[DFT (r2SCAN)] InAl5N4As2 (R3), +0.8% biaxial strain in the (0001) plane (remark: without LO-TO splitting): highest zone-center phonon frequency = 795 cm-1
[hybrid DFT (HSE06)] Zr4LiCu (Cmmm, #65) (remark: without LO-TO splitting): highest zone-center phonon frequency = 414 cm-1
[DFT (r2SCAN)] In2Si2O7 (C2/m), -0.8% uniaxial strain along [010] (remark: without LO-TO splitting): highest zone-center phonon frequency = 1151 cm-1; vs measured: unstrained In2Si2O7 (C2/m): highest zone-centre phonon = 1175 cm⁻¹ (infrared spectroscopy)
[r²SCAN+D3(BJ)] As3PSe6 (Pm, #6), cell parameters taken from As3PTe6 (remark: without LO-TO splitting): highest zone-center phonon frequency = 355 cm-1